{"formula": "SiGeO4", "sg": "C2", "xc": "MACE-MPA-0 (machine-learned potential)", "remark": "doubtful: the cell and its end members may not have kept one structure", "mixing enthalpy with respect to Ibam SiO2 and Ibam GeO2 [meV/atom]": 7.134}
{"formula": "Hg2Zn3Se4Te", "sg": "Cm", "case": "cadmium atom occupying a mercury lattice site (site 2 of 2), 1 in 6", "xc": "HSE", "calculated widest DOS gap near the Fermi level E_F [eV]": 0.806, "calculated occupied-unoccupied gap [eV]": 0.806}
{"formula": "pyrite-type CuS2", "case": "neutral copper antisite on the sulfur site, 24-atom cell", "xc": "GGA-PBEsol", "remark": "doubtful: the average over energy may be far from the value at the Fermi level itself, and can even change the other way", "DOS near E_F (about ±0.4 eV) [states/eV per atom]": 0.494}
{"formula": "(111) Cs2ThI6 surface", "sg": "Fm-3m", "case": "6.9 Å film", "xc": "r²SCAN", "valence band maximum below the vacuum level [eV]": 6.25}
{"formula": "TiAu4", "sg": "C2/m", "case": "nickel atom occupying a titanium lattice site, 1 in 6", "xc": "GGA-PBEsol", "substitutional energy [eV]": 1.94}
{"formula": "α-TeVO4", "expt.": "volume 13.41 Å³/atom (diffraction)", "xc": "GGA-PBEsol", "volume per atom [Å³ per atom]": 12.3}
{"formula": "HgPF6Br", "sg": "P1", "case": "sheet, 1 layer", "xc": "rVV10", "remark": "doubtful", "valence band maximum below the vacuum level [eV]": 9.89}
{"formula": "(010) MnOF2 surface", "sg": "P21/c", "case": "9.8 Å film", "xc": "GGA-PBEsol", "surface energy γ [J/m²]": 0.20}
{"formula": "Mg2TaPd9", "sg": "P4/mmm", "case": "cadmium atom occupying a magnesium lattice site, 1 in 8", "xc": "rev-vdW-DF2", "remark": "doubtful: it includes the strain energy of another functional's geometry", "substitutional energy [eV]": 0.79}
{"formula": "Mg4SeTe3", "sg": "Amm2", "xc": "HSE", "electron effective mass m* [m_e]": 0.22}
{"formula": "SrMgZn", "case": "(001) film, about 8 Å thick (on the ordered crystal's own axes), with Ba for the outermost Sr", "xc": "optPBE-vdW", "DOS near E_F (about ±0.2 eV) [states/eV per atom]": 0.917}
{"formula": "CdCl2-type MgCl2", "case": "sheet, 4 layers", "xc": "rev-vdW-DF2", "reciprocal of the direction-averaged inverse hole effective mass [m_e]": 7.208}
{"formula": "MgTiPt6", "sg": "P4/mmm", "case": "neutral titanium-site vacancy, 32-atom cell, from the pure elements", "xc": "OFR2", "remark": "doubtful: it includes the strain energy of another functional's geometry", "defect formation enthalpy ΔH_f [eV]": 4.75}
{"formula": "Bi4SiGeO10", "sg": "Cm", "xc": "GW (G₀W₀@HSE06)", "optical absorption threshold at 10 per micron [eV]": 5.631, "reflectivity at 589 nm [%]": 12.75, "RI at 589 nm": 2.111, "optical constant k at λ = 589 nm": 0.000, "RI at 193 nm": 3.037, "optical constant k at λ = 193 nm": 1.085}
{"formula": "PbClI", "sg": "P4/nmm", "xc": "PET-MAD-S 1.6 (machine-learned potential)", "volume per atom [Å³ per atom]": 31.2}
{"formula": "(11-20) Hf2NiCu3Ga2 surface", "sg": "P3m1", "case": "8.2 Å film", "xc": "GGA-PBEsol", "surface energy γ [J/m²]": 2.05}
{"formula": "AgAuAl2O4", "sg": "P-6m2", "case": "neutral silver antisite on the aluminum site, 32-atom cell", "xc": "HSE", "remark": "doubtful: the moment doesn't fit the electron count, so bands are partly filled on this k-mesh", "calculated widest DOS gap near the Fermi level E_F [eV]": 0.214, "calculated occupied-unoccupied gap [eV]": 0.000, "total spin moment per cell [μB]": 0.500, "highest spin magnetic moment among all atomic sites [μB]": 0.414}
{"formula": "FeCo2Al8", "sg": "Immm", "case": "neutral aluminum-site vacancy (11-fold site), 33-atom cell", "xc": "PBEsol+DMFT", "remark": "not the ground state", "largest paramagnetic-state d-shell local moment at long times [μB]": 1.165, "largest instantaneous d-electron local moment [μB]": 1.928}
{"formula": "Pt4Ag", "case": "(101) film, about 10 Å thick ({531} on the underlying cubic axes), with Ni for the outermost Pt", "xc": "r²SCAN", "calculated VBM–CBM gap [eV]": 0.00}
{"formula": "(11-20) LiTl2GaF6 surface", "sg": "P-3m1", "case": "8.8 Å film", "xc": "HSE", "valence band maximum below the vacuum level [eV]": 8.15}
{"formula": "LaZn3Si", "sg": "I4mm", "case": "neutral zinc-site vacancy (4-fold site), 25-atom cell, from the pure elements", "xc": "r²SCAN+SOC", "remark": "doubtful: it includes the strain energy of another functional's geometry", "defect formation enthalpy ΔH_f [eV]": 1.37}
{"formula": "delafossite PdCoO2", "case": "calcium atom occupying a cobalt lattice site, 1 in 7", "xc": "LDA", "remark": "doubtful: it includes the strain energy of another functional's geometry", "substitutional energy [eV]": -2.01}
{"formula": "Mn3Fe9Co2Ni", "sg": "Cm", "xc": "GGA-PBEsol", "remark": "doubtful", "DOS near E_F (about ±0.4 eV) [states/eV per atom]": 1.468, "spin polarisation of the electronic states near the Fermi level [%]": 1.63, "highest spin magnetic moment among all atomic sites [μB]": 1.294, "mixing enthalpy with respect to R3m MnFe3Ni and R3m MnFe3Co [meV/atom]": -0.036}
{"formula": "RhPt4", "sg": "I4/m", "case": "(110) surface, 4.4 Å film", "xc": "GGA-PBEsol", "DOS near E_F (about ±0.2 eV) [states/eV per atom]": 2.142}